First-principles data

Within DFT (r2SCAN), Sc4TeS2 in Cmcm, No. 63 (+1.5% isotropic strain within the (010) plane) is found to have a volume of 20.7 Å³/atom.

Within DFT-PBEsol, ScZn3AlO6 in R3m, No. 160 (P = 3 GPa) is found to have a volume of 11.0 Å³/atom.

Ta3Ag in Pm-3n, No. 223 was studied in vdW-DF-cx, where its volume equals 17.5 Å³/atom.

As measured, BaF2 (Fm-3m) has a volume of 19.86 Å³/atom (diffraction). BaF2 in P4/nmm was studied in HISS, where its volume equals 18.1 Å³/atom.

In experiments on C3S8 (P-1) at ambient pressure, the volume is 20.98 Å³/atom (diffraction). C3S8 in P-1, No. 2 (P = 3 GPa) was studied in optB88-vdW, where its volume equals 18.0 Å³/atom.

As measured, AlN (P63mc) has a volume of 10.43 Å³/atom (diffraction). B1 AlN was studied in DFT (r2SCAN), where its volume equals 8.2 Å³/atom.

TaIr7 in Fm-3m, No. 225 was studied in MS-B86bl, where its volume equals 14.3 Å³/atom.

Within DFT (r2SCAN), CdHgZn2Te4 in Cm, No. 8 is found to have a volume of 31.9 Å³/atom.

Cd3Mg2Se4Te in R3m, No. 160 was studied in PET-OMAD-S+D3(BJ) (machine-learned potential), where its volume equals 27.6 Å³/atom.

IrAu7 in Fm-3m, No. 225 was studied in MACE-MPA-0 (machine-learned potential), where its volume equals 17.5 Å³/atom.

Within DFT-PBEsol, perovskite SrNbNO2 is found to have a volume of 12.8 Å³/atom.

Within rev-vdW-DF2, As2OS2 in C2/m, No. 12 is found to have a volume of 18.9 Å³/atom.